## GeBiSbTe₄, nanosheet
GGA-PBEsol results
formation energy: -0.11 eV atom⁻¹

## TiTe2, sheet, on the lattice of MoTe2
GGA-PBEsol results
electronic density of states near the Fermi level (within about 0.4 eV): 0.565 states/eV per atom

## Pb₄S₂SeTe (P2/m), (001) biaxial strain, ε = -0.5%
PET-MAD-S 1.6 (machine-learned potential) results
volume per atom: 29.4 Å^3/atom

## InAlAsSb (R3m)
GGA-PBE results
volume per atom: 29.7 Å^3/atom

## Zr₃N₂O₃ (Cmcm), +2.4% biaxial strain in (001), no Poisson relaxation
GGA-PBE results
conduction-band effective mass: 0.99 mₑ

## ZrMoN₂ (P6̄m2), (0001) biaxial strain, ε = -0.5%
DFT-LDA results
electronic density of states near the Fermi level (within about 0.2 eV): 0.491 states/eV per atom
mean Fermi speed: 2.663 10⁵ m/s

## HfSi₂N₄ (Pm), under an applied pressure of 10 GPa
GFN1-xTB (tight binding) results
volume per atom: 11.1 Å^3/atom

## Sc3V3Bi2 (Amm2), at 2 GPa
GGA-PBE results
remark: doubtful
electronic density of states near the Fermi level (within about 0.2 eV): 1.151 states/eV per atom

## GaS (R3m)
PBE+D3(BJ) results
ρ_calc: 3.951 g/cm^3
average nearest-neighbor distance ⟨d_NN⟩: 2.341 Å
a-axis length: 3.588 Å
lattice parameter c: 23.02 Å
average of the 3 shortest interatomic distances from the S site: 2.341 Å
observed: a = 3.601, c = 23.38 Å (3-layer polytype, powder, X-ray diffraction); GaS (P63/mmc): density 3.86 g/cm³ (298 K)

## TaW₆ (I4/mmm), (001) biaxial strain, ε = -0.75%
r²SCAN results
remark: doubtful
electronic density of states near the Fermi level (within about 0.2 eV): 0.320 states/eV per atom

## Si₆GeC₅ (P31m), uniaxial strain ε = +3% along [112̄0]
LAK results
conduction-band effective mass: 0.33 mₑ

## antifluorite Li₂O, under an applied pressure of 3 GPa
GGA-PBEsol results
hole effective mass (harmonic mean over directions): 1.297 mₑ

## InGa₃O₆ (Cm), uniaxial strain ε = -2% along [001]
GGA-PBE results
volume per atom: 11.8 Å^3/atom

## Sb₂GaAlN₄ (P3m1)
GGA-PBE results
remark: doubtful: it includes the strain energy of another functional's geometry
formation energy: 0.08 eV atom⁻¹

## PtVSi (F4̄3m)
PET-OMat-S (machine-learned potential) results
longitudinal sound velocity v_l (polycrystalline): 4.632 km/s
v_t (polycrystal): 1.884 km/s
Debye temperature from elastic constants: 252.6 K

## InGa2AlO6 (R3), +2.25% shear strain between [0001] and [11-20]
GGA-PBEsol results
strain energy: 1.256 meV atom⁻¹
shear stress: 1.740 GPa